SevenNet-0 (machine-learned potential) gives W2V2Ge3Si5 (No. 6) an enthalpy of formation of -0.29 eV atom⁻¹.
r²SCAN+rVV10 gives L12 Pt3Ga (remark: doubtful: it includes the strain energy of another functional's geometry) an enthalpy of formation of -0.47 eV atom⁻¹. In the lab, it shows a formation enthalpy of -165 kJ/mol (powder, direct synthesis calorimetry at 1373 K).
PET-OMat-S (machine-learned potential) gives TiWNbC2 (R3m) an enthalpy of formation of -0.50 eV atom⁻¹.
SevenNet-l3i5 (machine-learned potential) predicts that SiGe3O8 (C2) has an enthalpy of formation of -1.90 eV atom⁻¹.
PET-OMat-S (machine-learned potential) gives As2SbTe3 (No. 156) (remark: doubtful: it includes the strain energy of another functional's geometry) an enthalpy of formation of 0.00 eV atom⁻¹.
SevenNet-l3i5 (machine-learned potential) predicts that ordered W0.25Mo0.75Si2 (No. 12) has an enthalpy of formation of -0.48 eV atom⁻¹.
AM05 gives the ruthenium silicide RuSi2 (No. 139) (remark: doubtful: it includes the strain energy of another functional's geometry) an enthalpy of formation of -0.37 eV atom⁻¹. In the lab, RuSi2 (phase not stated) shows a formation enthalpy of -16 kcal/mol (298 K).
DFT (PBE) predicts that Sn3SSeTe (No. 5) (C2-ordered, unlike-pair fraction 71%) has an enthalpy of formation of -0.35 eV atom⁻¹.
DFT (PBEsol) gives Hg2Ta2O7 pyrochlore an enthalpy of formation of -2.00 eV atom⁻¹.
DFT (PBEsol) gives 4H-SiC (No. 186) (initial symmetry P63mc) an enthalpy of formation of -0.28 eV atom⁻¹. In the lab, it shows a formation enthalpy of -0.345 eV/atom (4H).
DFT (PBE) predicts that the zirconium tungsten nitride ZrWN2 (No. 166) has an enthalpy of formation of -0.80 eV atom⁻¹.
PET-OMat-S+D3(BJ) (machine-learned potential) gives the yttrium silver selenide YAgSe2 (No. 19) an enthalpy of formation of -1.24 eV atom⁻¹.